Computed values

## ordered Ge0.125Si0.875C in Cm
SevenNet-0 (machine-learned potential) results
V/N: 11 Å³ per atom

## Sn3PbSe4 in Pm-3m
PBEsol results
V/N: 27 Å³ per atom

## ordered PbZnS1.5Se0.5 in P3m1
PET-OMat-S (machine-learned potential) results
V/N: 28 Å³ per atom

## ordered MgSn0.5Ge0.5O2 in Cm, -2% [100] uniaxial strain
rev-vdW-DF2 results
V/N: 13 Å³ per atom

## La4Y2O9 (lanthanum yttrium oxide) in C2/m, biaxially strained by +1% in the (001) plane
PBE results
V/N: 16 Å³ per atom

## C1 Hf1 N2 W2 in P3m1
PET-OMat-S (machine-learned potential) results
V/N: 11 Å³ per atom

## PbZrTe3 (lead zirconium telluride) in P4mm
MACE-MPA-0 (machine-learned potential) results
remark: doubtful: it relaxed to a cell whose proportions differ from the given one's by over 8%
V/N: 38 Å³ per atom

## Sr2HfTiO6 in P4/mmm, -1% uniaxial strain along [100]
PBEsol results
V/N: 13 Å³ per atom

## ordered In0.5Al0.5N in Pmc21
PBE results
V/N: 13 Å³ per atom

## AgC6 (silver carbide) in P6/mmm
PBEsol results
V/N: 13 Å³ per atom

## α-quartz SiO2 in P3221
non-SCC DFTB (tight binding) results
V/N: 12 Å³ per atom
experiment: volume = 12.56 Å³/atom (diffraction)

## C1 Si3 in P3m1
PBEsol results
V/N: 14 Å³ per atom

## Ru-Al compound RuAl5 in R-3c
PBE results
V/N: 15 Å³ per atom

## InCuO in P4222
PBE results
V/N: 19 Å³ per atom

## ordered CdSe0.5Te0.5 in P4/mmm
LDA results
V/N: 24 Å³ per atom

## Co-In-Sn compound Co2InSn in P4mm, under an applied pressure of 4 GPa
PBEsol results
V/N: 15 Å³ per atom

## C1 Ge3 in P3m1, under an applied pressure of 12 GPa
GFN1-xTB (tight binding) results
V/N: 17 Å³ per atom

## cubic indium(III) phosphide in F-43m
GFN1-xTB (tight binding) results
V/N: 27 Å³ per atom
experiment: volume = 25.27 Å³/atom (diffraction)

## FePt (iron platinum) in P-6m2
EAM (force field) results
V/N: 12 Å³ per atom
experiment: FePt (P4/mmm): volume = 13.80 Å³/atom (diffraction)

## cubic aluminum antimonide, biaxially strained by +1.5% in the (001) plane
PBE+D3 results
V/N: 30 Å³ per atom
experiment: unstrained AlSb (F-43m): volume = 28.86 Å³/atom (diffraction)

## Ti-Nb-Co compound Ti3NbCo8 in P-4m2, +2% [110] uniaxial strain
PET-OMat-S (machine-learned potential) results
V/N: 12 Å³ per atom

## B2 C1 Nb3 in Amm2
PBEsol results
V/N: 12 Å³ per atom

## ZrSe2 (zirconium diselenide) in P42/nmc
PBEsol results
V/N: 23 Å³ per atom

## AsSI (arsenic sulfoiodide) in Pnma, biaxially strained by -1% in the (001) plane
rev-vdW-DF2 results
V/N: 27 Å³ per atom